Computed values

At the PBEsol level, ordered Si0.5Sn0.5 (No. 160) shows a length of lattice vector a of 4.214 angstrom, a lattice parameter c of 41.88 angstrom, a ρ of 4.542 g cm⁻³, a mean NN distance of 2.525 angstrom, a minimum distance from Sn to its nearest neighbors of 2.586 angstrom and a longest Sn–X distance (X = first-shell neighbor) of 2.806 angstrom.
At the HSE06 level, K2CuBiI6 (No. 225) shows a calculated bandgap energy of 0.98 eV.
According to LAK, Sr2Mn2O5 (No. 123) (FM) (remark: doubtful: it includes the strain energy of another functional's geometry) has a formation energy of -2.62 eV atom⁻¹.
At the PET-OMAD-S (machine-learned potential) level, MgLiSn (No. 216) shows a B0 of 35 GPa.
According to r2SCAN+D3(BJ), Nb2Mo2S5Se3 (No. 156) ((0001)-plane biaxial strain: +0.8%) (remark: doubtful) has a density of states N(E) averaged over approximately EF ± 0.4 eV of 0.359 states/eV per atom.
According to MACE-MPA-0 (machine-learned potential), tetragonal BaNi2As2 (+1.5% strain applied along the [001] axis) has an energy relative to the unstrained structure of 0.489 meV/atom and a uniaxial tensile stress (negative in compression) of 0.484 GPa.
At the LDA level, CdO (No. 154) (same cell size and shape as HgO) (remark: doubtful) shows a density of states N(E) averaged over approximately EF ± 0.4 eV of 0.059 states/eV per atom.
According to PW91, antiperovskite Rb3AuO has a mean atomic volume of 35.2 Å^3/atom. In the lab, Rb3AuO (Pm-3m) shows a volume of 33.29 Å³/atom (diffraction).
At the SCAN level, YNbO4 (P-4m2) (remark: doubtful: it includes the strain energy of another functional's geometry) shows a formation energy of -3.31 eV atom⁻¹.
According to MACE-MPA-0+D3(BJ) (machine-learned potential), wurtzite ZnO (No. 186) has a B0 of 141 GPa. Experimentally, it has a bulk modulus of 139.4 GPa (adiabatic).
At the PBEsol+D3(BJ) level, LiInO2 (No. 141) (under 10 GPa pressure) shows a calculated minimum direct band gap of 2.710 eV.
At the PBE level, Mg7SiN6 (No. 72) ((001)-plane biaxial strain: +0.8%) shows a mean atomic volume of 11.7 Å^3/atom.